First-principles data

(SeOF3)(PF6) in Pnma
functional: r2SCAN+rVV10
magnetic moment: 0.00 Bohr magnetons per atom

MgZn2Te3 in Cc, monoclinic, gap: HSE06, wavelength: 365, thickness: 500
functional: r2SCAN with independent particles and HSE06's gap, at long wavelengths
long-wavelength refractive index (IPA): 2.56
long-wavelength birefringence in the independent-particle approximation: 0.008

(10-14)-oriented Sc2GeSe surface in R-3m, rhombohedral
functional: r2SCAN+rVV10
workfunction: 4.15 eV

Ti5GaSb3 in P6_3/mcm, hexagonal
functional: r2SCAN
magnetic moment: 0.00 Bohr magnetons per atom

Ag2MgSiSe4 in I-42m, tetragonal
functional: an optimally tuned hybrid (PBE-based, with a spin-orbit correction)
calculated band gap indirectness (E_dir − Eg) from the optimally tuned hybrid: 0.00 eV

HfMoN2 in P6_3/mmc, hexagonal
functional: HSE06
magnetic moment: 0.00 Bohr magnetons per atom

ScZr5N6 in C2/m, monoclinic
functional: a learned potential, quasi-harmonic to first order, on a structure that the potential relaxed and DFT didn't
αL (directional avg., 300 K, ML potential): 6.0 ×10⁻⁶ K⁻¹
mean linear thermal expansion coefficient from 300 to 1000 K predicted by a machine-learning potential: 7.1 ×10⁻⁶ K⁻¹
Grüneisen γ (300 K, ML potential): 1.72
αV KT (300 K, ML potential): 4.65 MPa/K

(111)-oriented ordered AuI1.5Br0.5 surface in P-1, triclinic
functional: r2SCAN+rVV10
specific surface energy: 0.16 J/m^2

ordered ZnSe0.75S0.25 in P-43m, cubic
functional: HSE06
Young's modulus: 78.9 GPa
modulus of rigidity (G): 30 GPa
bulk modulus: 65 GPa

Cr3GeN in P-42_1m, tetragonal
functional: PBEsol
remark: the magnetic order is undecided
site magnetic moment (max.): 0.40 μB
magnetic polarization J: 0.10 T
magnitude of the spin polarisation of the Fermi-level density of states: 15 %

AgAl3As2Se2 in P-4m2, tetragonal
functional: GW (G₀W₀@HSE06)
calculated band gap: 2.61 eV

Li2SrSnSe4 in I-42m, tetragonal
functional: DD-RSH-CAM with spin-orbit coupling
calculated band gap: 3.25 eV

Sm2Ru5Ga9 in I4/mmm
functional: r2SCAN
cell volume per atom: 16.0 Å³ per atom
measured: volume 16.05 Å³/atom (293 K, diffraction)

scheelite-type barium molybdate(VI)
functional: HSE06
calculated band gap: 5.58 eV
measured: optical gap 4.43 eV (at an unstated temperature, by optical absorption, on a single crystal)

(110)-oriented Sc5Te4 surface in I4/m, tetragonal
functional: r2SCAN
workfunction: 3.30 eV

(101)-oriented Li4TiS4 surface in I-42m, tetragonal
functional: r2SCAN
specific surface energy: 0.37 J/m^2

ScMn3Rh3P4 in P-6m2, hexagonal
functional: r2SCAN
site magnetic moment (max.): 3.33 μB
magnetic polarization J: 0.00 T
magnitude of the spin polarisation of the Fermi-level density of states: 0.00 %
energy of the lowest non-ferromagnetic order relative to the ferromagnetic state: -139 meV per magnetic atom

V2IrC in P6_3/mmc, hexagonal
functional: r2SCAN+DMFT at 600 K with a fixed double counting, paramagnetic
band gap of the paramagnetic state from DMFT: 0.0 eV
effective mass enhancement from dynamical mean-field theory: 1.15
Sommerfeld constant per formula unit calculated within DMFT: 6.7 mJ/(mol K²)
maximum instantaneous local moment along a single axis (DMFT): 1.73 μB
largest long-lived local moment of the paramagnet along a single axis from dynamical mean-field theory: 0.10 μB

ReCoBe in Imma, (121) surface
functional: r2SCAN
workfunction: 4.88 eV

Na2CdCl4 in Pbam, orthorhombic
functional: HSE06
calculated band gap: 5.15 eV

MgCdZn2Se4 in I-4
functional: r2SCAN
E_f: -0.97 eV atom⁻¹

beta-dimolybdenum nitride
functional: r2SCAN
cell volume per atom: 12.0 Å³ per atom
measured: volume 11.76 Å³/atom (diffraction)

mullite-type Bi2Fe2Al2O9, couplings: orders-hse06, transition: Néel, kelvin: 300
functional: HSE06 fit to orders, Monte Carlo
remark: classical, and 33 K with the quantum factor
Néel point from a fit to magnetic orders with the HSE06 hybrid functional: 23 K

ilmenite-type magnesium metastannate
functional: HSE06
HSE06 Young's modulus: 214 GPa
modulus of rigidity (G): 84 GPa
bulk modulus: 160 GPa
Debye temperature: 570.4 K